Simulation summary

At the PW91 level, potassium (K) in Im-3m shows a density of states within about 0.2 eV of the Fermi level of 0.736 states/eV per atom, a mean Fermi velocity of 8.356 10⁵ m/s, a Drude plasma energy (mean over directions) of 4.223 eV and a resistivity times mean free path, ρλ (mean over directions) of 21.82 10⁻¹⁶ Ω m². When K (Im-3m) is measured, the plasma energy is 3.94 eV (from optical plasma edge, core polarisation neglected).

At the PBEsol level, CsCl-type LiAg in Pm-3m (+2% biaxial strain in the (110) plane) shows a density of states within about 0.2 eV of the Fermi level of 0.292 states/eV per atom, a mean Fermi velocity of 10.14 10⁵ m/s, a Drude plasma energy (mean over directions) of 7.590 eV, a resistivity times mean free path, ρλ (mean over directions) of 9.504 10⁻¹⁶ Ω m², an energy relative to the unstrained cell of 2.424 meV/atom and a mean in-plane stress, positive in tension of 1.356 GPa.

According to r²SCAN, fluorite-type LaH2 in Fm-3m (at 5 GPa) has a density of states within about 0.2 eV of the Fermi level of 0.288 states/eV per atom, a mean Fermi velocity of 5.554 10⁵ m/s, a Drude plasma energy (mean over directions) of 4.156 eV and a resistivity times mean free path, ρλ (mean over directions) of 16.53 10⁻¹⁶ Ω m². When LaH2 (Fm-3m) is measured, the plasma energy is 3.88 eV (film, ellipsometry).

According to PBEsol, CoAl3 in P4/mmm has a density of states within about 0.2 eV of the Fermi level of 0.456 states/eV per atom, a mean Fermi velocity of 5.709 10⁵ m/s, a shear modulus (Hill average) of 35.53 GPa, a Young's modulus (Hill average) of 96.46 GPa, an elastic constant C11 of 241.2 GPa and an elastic constant C12 of 61.33 GPa.